DFT results

Al4P2AsSb [Cm, No. 8]
functional: DFT (PBEsol)
lowest optical phonon at the zone centre (negative if imaginary): 59.64 cm⁻¹

hexagonal-diamond Ge [P6_3/mmc, No. 194]
functional: PET-MAD-S 1.6 (machine-learned potential)
volume: 23 Å³/atom
experimental value: Ge (Fd-3m): volume 22.63 Å³/atom (diffraction)

Ge2SbVO6 [Amm2]
functional: PET-OMat-S (machine-learned potential)
lowest optical phonon at the zone centre (negative if imaginary): -154.1 cm⁻¹

MnVBi2Br2 [Pm]
functional: DFT-LDA
remark: not the ground state
net moment: 0.9 μB/atom